{"compound": "Sr2(VO)3(SeO3)5", "space_group": "Pnma", "method": "r2SCAN+D3", "a-axis length [Å]": 16.612, "lattice constant b [Å]": 10.626, "c [Å]": 9.021, "expt.": "a = 16.921, b = 10.644, c = 9.059 Å (293 K, diffraction, on the paper's own axes)"}
{"compound": "Pd2Ga", "space_group": "Pnma", "method": "PBE0", "a-axis length [Å]": 5.585, "lattice constant b [Å]": 4.045, "c [Å]": 7.787, "expt.": "a = 5.483, b = 4.056, c = 7.786 Å (295 K, diffraction, on the paper's own axes)"}
{"compound": "elpasolite cesium sodium iron chloride", "method": "r2SCAN+D3", "a-axis length [Å]": 10.284, "expt.": "a = 10.278 Å (30 K, neutron powder diffraction)"}
{"compound": "Cs5P5Se12", "space_group": "P-4", "method": "SCAN", "a-axis length [Å]": 14.108, "c [Å]": 7.596, "expt.": "a = 13.968, c = 7.546 Å (292 K, diffraction)"}
{"compound": "Sc5Sn3", "space_group": "P6_3/mcm", "method": "r2SCAN0", "a-axis length [Å]": 8.389, "c [Å]": 6.088, "expt.": "a = 8.35, c = 6.055 Å (diffraction)"}
{"compound": "Hg7InS6Cl5", "space_group": "P-1", "method": "HSE", "a-axis length [Å]": 7.585, "lattice constant b [Å]": 10.952, "c [Å]": 14.102, "unit-cell parameter α [°]": 110.52, "crystallographic angle β [°]": 106.87, "lattice angle γ [°]": 91.52}
{"compound": "antifluorite Na2Se", "space_group": "Fm-3m", "method": "r2SCAN-L", "a-axis length [Å]": 6.738, "expt.": "a = 6.823 Å (antifluorite)"}
{"compound": "Sr-åkermanite (distrontium magnesium disilicate)", "method": "r2SCAN+D3", "a-axis length [Å]": 7.984, "c [Å]": 5.141, "expt.": "a = 8.011, c = 5.164 Å (295 K, powder XRD)"}
{"compound": "BiCu3S3", "space_group": "P212121", "method": "r²SCAN", "a-axis length [Å]": 6.826, "lattice constant b [Å]": 7.626, "c [Å]": 10.365, "expt.": "a = 6.706 Å (300 K, powder XRD, on the paper's own axes)"}
{"compound": "geikielite (magnesium metatitanate)", "method": "r²SCAN", "a-axis length [Å]": 5.054, "c [Å]": 13.879, "expt.": "a = 5.054, c = 13.905 Å (geikielite, powder, 298 K, after cooling from 890 C, X-ray diffraction)"}
{"compound": "B2 RuGa", "space_group": "Pm-3m", "method": "AM05", "a-axis length [Å]": 2.986, "expt.": "a = 3.01 Å (CsCl type)"}
{"compound": "infinite-layer LaNiO2", "method": "HSE06+D3", "a-axis length [Å]": 3.936, "c [Å]": 3.279, "expt.": "a = 3.958, c = 3.363 Å (infinite-layer tetragonal, 300 K, powder XRD)"}
{"compound": "alpha-titanium", "space_group": "P6_3/mmc", "method": "optB88-vdW", "a-axis length [Å]": 2.920, "c [Å]": 4.620, "expt.": "a = 2.95, c = 4.683 Å (α, hcp)"}
{"compound": "MoSi2-type Hf2Cu", "space_group": "I4/mmm", "method": "optB86b-vdW", "a-axis length [Å]": 3.154, "c [Å]": 11.057, "expt.": "a = 3.17, c = 11.133 Å (diffraction)"}
{"compound": "monoclinic Berthollet's salt", "method": "BLYP", "a-axis length [Å]": 4.748, "lattice constant b [Å]": 5.860, "c [Å]": 7.620, "crystallographic angle β [°]": 111.02, "expt.": "a = 4.657, b = 5.591, c = 7.099 Å (single crystal, single-crystal X-ray diffraction, on the paper's own axes)"}
{"compound": "CsH2PO4", "space_group": "P21/m", "method": "rVV10", "a-axis length [Å]": 4.948, "lattice constant b [Å]": 6.247, "c [Å]": 7.800, "crystallographic angle β [°]": 108.11, "expt.": "a = 7.907, b = 6.388, c = 4.888 Å (monoclinic, paraelectric room-temperature phase, 300 K, powder X-ray diffraction, on the paper's own axes)"}
{"compound": "EuZn2P2", "space_group": "P-3m1", "method": "optB86b-vdW", "a-axis length [Å]": 4.056, "c [Å]": 6.792, "expt.": "a = 4.087, c = 7.008 Å (trigonal CaAl2Si2-type, 300 K, powder XRD Rietveld refinement)"}
{"compound": "Ba9SrTi10O30", "space_group": "P4", "method": "r2SCAN0", "a-axis length [Å]": 8.811, "c [Å]": 8.130}
{"compound": "Ti2AlC MAX phase", "method": "r2SCAN0", "a-axis length [Å]": 3.039, "c [Å]": 13.629, "expt.": "a = 3.04 Å (Cr2AlC type)"}
{"compound": "Pb4(BO3)2(SO4)", "space_group": "P2_1/c", "method": "GGA-PBE", "a-axis length [Å]": 7.079, "lattice constant b [Å]": 16.256, "c [Å]": 9.772, "crystallographic angle β [°]": 109.46}
{"compound": "antifluorite dimagnesium plumbide", "method": "revTPSS", "a-axis length [Å]": 6.851, "expt.": "a = 6.836 Å (300 K)"}
{"compound": "calcite-type cadmium(II) carbonate", "method": "r2SCAN+D4", "a-axis length [Å]": 4.936, "c [Å]": 16.190, "expt.": "a = 4.92, c = 16.296 Å (X-ray powder diffraction)"}
{"compound": "rock salt caesium fluoride", "method": "HSE", "a-axis length [Å]": 6.073, "expt.": "a = 6.02 Å (293 K)"}
{"compound": "Ag7PbP3S12", "space_group": "P2_1/c", "method": "DFT-LDA", "a-axis length [Å]": 10.527, "lattice constant b [Å]": 9.611, "c [Å]": 20.711, "crystallographic angle β [°]": 119.00}